DFT results

crystal; space group; system; theory; remark; result; experiment
corundum-type Mn2O3; -; -; HSE06; -; theoretical band gap 0.00 eV; Mn2O3 (ζ, perovskite, P-1): band gap = 0.45 eV (direct)
TiTaNb4N6; No. 187; -; PET-MAD-S 1.6 (machine-learned potential); without LO-TO splitting; top optical phonon 678 cm-1; -
Zr2SnSSe5; P3m1; -; LDA; -; energy of formation -1.12 eV/atom; -
PtIn2; No. 225; +2.25% strain applied along the [110] axis; rVV10; -; "density of states within about 0.2 eV of the Fermi level 0.424 states/eV per atom; mean Fermi velocity 10.21 10⁵ m/s; energy relative to the unstrained cell 2.552 meV/atom; uniaxial stress, positive in tension 1.655 GPa"; -
Rb2SICl3Br2; No. 42; -; PBEsol; -; mean electron mass 0.41 m_e; -
delafossite CuGaO2; -; -0.8% strain applied along the [0001] axis; r²SCAN; -; "lattice constant a 2.973 Å; lattice constant c 17.01 Å; density 6.321 g/cm³; mean distance to the nearest neighbour 1.875 Å; shortest distance from Cu to its first shell of neighbours 1.839 Å; longest distance from Cu to its first shell of neighbours 1.839 Å"; "unstrained CuGaO2 (R-3m): density = 6.034 g/cm³ (X-ray); unstrained CuGaO2 (delafossite, R-3m): a = 2.977, c = 17.171 Å"
Ag4Au2TaNbSe3S5; Pm; -; PBEsol; -; energy of formation -0.42 eV/atom; -
Nb4ZnAlN2; P-6m2; -; PBEsol; -; bulk modulus 179 GPa; -
RbMgAuS2; No. 67; -; SOGGA; -; energy of formation -0.97 eV/atom; -
L10 NiFe; No. 123; under biaxial strain of +0.5% in the (110) plane; LAK; -; net moment 1.82 μB/atom; unstrained Fe0.5Ni0.5 (alloy, Fm-3m): saturation moment per atom = 1.69 μB (experimental value quoted from Swartzendruber et al.)
In4GeS3; No. 139; -; LDA; -; density of states within about 0.2 eV of the Fermi level 0.256 states/eV per atom; -
RhPtAl2; No. 65; -; PBEsol; -; energy of formation -1.01 eV/atom; -
HgMn3STe3; No. 5; -; r²SCAN; -; volume 29.7 Å³/atom; -
HgCd4S2Te3; R3m; -; MACE-MPA-0 (machine-learned potential); without LO-TO splitting; top optical phonon 248 cm-1; -
Cu2Au7; No. 162; -; r²SCAN; -; energy of formation 0.00 eV/atom; -
Cs2TiF4Cl2; No. 12; under biaxial strain of +0.8% in the (001) plane; PBEsol; without LO-TO splitting; top optical phonon 586 cm-1; -
BeZnPb2As4; I-4; -; BEEF-vdW; -; density of states within about 0.4 eV of the Fermi level 0.140 states/eV per atom; -
ordered Sn0.75Ge0.25O2; No. 148; -; HSE06; -; theoretical band gap 2.72 eV; -
TiNb2V2N5; No. 156; -; vdW-DF3-opt2; doubtful: it includes the strain energy of another functional's geometry; energy of formation -1.40 eV/atom; -
zinc-blende GaN; No. 216; -; r²SCAN; -; volume 11.4 Å³/atom; GaN (P63mc): volume = 11.52 Å³/atom (diffraction)
D03 Fe3Al; -; -; MEAM (force field); without LO-TO splitting; top optical phonon 339 cm-1; -
MgZn2C3N6; C2/m; -; r²SCAN; -; mean electron mass 0.78 m_e; -
CsAcTeSe; R3m; -; TASK; -; theoretical band gap 3.47 eV; -
ordered Sn0.5Ge0.25Si0.25; No. 25; -; PBEsol; -; "density of states within about 0.2 eV of the Fermi level 0.070 states/eV per atom; shear modulus (Hill average) 31.26 GPa; Young's modulus (Hill average) 78.99 GPa; Poisson's ratio (Hill average) 0.263; Vickers hardness (empirical estimate) 4.720 GPa; longitudinal speed of sound in a polycrystal 4.380 km/s"; -